Calculated properties

Within r²SCAN, NiPtAl$_{2}$ (space group P4/mmm) (-0.8% uniaxial strain along [001]) is found to have a mean transverse strain ε$_{trans}$ of 0.344 %.
Within rigid-ion Morse (force field), Mg$_{5}$ZnO$_{6}$ (space group P4/mmm) (+3% biaxial strain in the (001) plane) is found to have a volume of 10 Å³/atom.
HfNb$_{3}$C$_{4}$ (space group Pm$\bar{3}$m) was studied in rSCAN, where its volume equals 12 Å³/atom.
NaLi$_{2}$AcP$_{2}$ (space group P$\bar{3}$m1) (-4.5% biaxial strain in the (0001) plane) was studied in r²SCAN (remark: without LO-TO splitting), where its ω$_{max}$(Γ) equals 431 cm-1.
MgCd$_{2}$ZnSe$_{4}$ (space group Pm) was studied in GW (G₀W₀@r2SCAN), where its calculated E$_{g}$ (direct) equals 2.313 eV.
Within GGA-PBEsol, Sc$_{6}$TaSbO$_{2}$ (space group Fm$\bar{3}$m) is found to have a calculated band gap of 0.0 eV.
MgLa3Y2 (space group P4/mmm) (-1.5% uniaxial strain along [110]) was studied in GGA-PBEsol, where its near-Fermi-level density of states (DOS, window half-width ≈ 0.2 eV) equals 1.448 states/eV per atom, its E(ε) − E(0) equals 0.662 meV/atom and its stress along the uniaxial loading direction (positive for tension) equals -0.305 GPa.
Within HSE06+BSE, Na2Ge2O5 (space group C2/m) is found to have a BSE refractive index at 589 nm of 1.841.
As2Se3 (space group C2/m) (+3% uniaxial strain along [100], other dimensions held) was studied in PET-OMat-S+D3(BJ) (machine-learned potential), where its E(ε) − E(0) equals 2.788 meV/atom and its stress along the uniaxial loading direction (positive for tension) equals 1.150 GPa.
InGa2P3 (space group Cc) was studied in GGA-PBEsol, where its largest normal-mode wavenumber at the simulation cell's Brillouin-zone center equals 375.0 cm-1.
Ca$_{3}$CdRu$_{2}$Zn$_{6}$ (space group R3m) was studied in GGA-PBEsol, where its bulk modulus equals 86 GPa.
Within HISS, W$_{2}$AlNi (space group Pmm2) (on the lattice of W2IrNi) is found to have a near-Fermi-level density of states (DOS, window half-width ≈ 0.2 eV) of 0.598 states/eV per atom and a Fermi-surface average of v$_{F}$ of 3.325 10⁵ m/s.
Within r²SCAN, Cu$_{2}$HgGeTe$_{2}$SSe (space group Cm) (-2.4% uniaxial strain along [001]) is found to have a d$_{max}$ from Ge to its first coordination shell of 2.594 Å and a mean transverse strain ε$_{trans}$ of 0.748 %.
Ti$_{3}$VCN$_{3}$ (space group R3m) was studied in PET-MAD-S 1.6 (machine-learned potential) (remark: without LO-TO splitting), where its ω$_{max}$(Γ) equals 645 cm-1.
Within PET-OMat-S (machine-learned potential), Na$_{2}$LiGaI$_{4}$ (space group I4/mmm) is found to have an elastic stiffness constant C$_{44}$ of 7.30 GPa, a largest normal-mode wavenumber at the simulation cell's Brillouin-zone center of 192.4 cm-1, a ν (Hill average) of 0.267, a v$_{L}$ (polycrystal) of 2.685 km s⁻¹, a polycrystalline shear wave velocity of 1.515 km s⁻¹ and a θ$_{D}$ from elastic constants of 155.2 K.
ZrRuIr$_{6}$ (space group P4/mmm) was studied in r²SCAN, where its ΔH$_{f}$ equals -0.4 eV atom⁻¹.
Within r2SCAN+rVV10, W3SSe5 (space group P3m1) (on the lattice of Zr3SSe5) is found to have a near-Fermi-level density of states (DOS, window half-width ≈ 0.2 eV) of 0.624 states/eV per atom.
Within GGA-PBEsol, AlLa$_{2}$Y (space group P4/mmm) (on the lattice of MgLa2Y) is found to have an average nearest-neighbor distance of 3.442 Å and an Al-site bond length averaged over the 14 nearest neighbours of 3.670 Å.
In experiments on unstrained V2O5 (Pmmn), the smallest direct gap is 2.3 eV (powder, diffuse reflectance). beta-V$_{2}$O$_{5}$ (space group P2$_{1}$/m) (+2.4% uniaxial strain along [100], other dimensions held) was studied in HSE06+D3(BJ), where its calculated E$_{g}$ (direct) equals 3.413 eV, its E(ε) − E(0) equals 2.972 meV/atom and its stress along the uniaxial loading direction (positive for tension) equals 3.176 GPa.
Within HSE, ZrRhPdAu (space group Pmmm) (-0.8% uniaxial strain along [010]) (remark: without LO-TO splitting) is found to have an ω$_{max}$(Γ) of 200 cm-1.
In experiments on InSe (R3m), the smallest direct gap is 1.35 eV (rhombohedral). γ-InSe was studied in SOGGA11-X, where its calculated E$_{g}$ (direct) equals 2.541 eV.
Within GGA-PBEsol, V$_{2}$Ag$_{5}$Au$_{3}$ (space group Amm2) (remark: doubtful: two programs disagree under PBEsol) is found to have a largest single-site spin moment (m$_{max}$) of 1.452 μ_B and a ΔE$_{mix}$ vs. I4/mmm VAu$_{4}$ and I4/mmm VAg$_{4}$ of -15.07 meV/atom.
Within r²SCAN, ScRuGa$_{5}$ (space group P4/mmm) (remark: without LO-TO splitting) is found to have an ω$_{max}$(Γ) of 276 cm-1.
CuZn$_{2}$GaTe$_{4}$ (space group I$\bar{4}$2m) (+1.6% biaxial strain in the (100) plane) was studied in Hartree-Fock, where its E(ε) − E(0) equals 3.048 meV/atom and its mean in-plane stress (negative in compression) equals 0.961 GPa.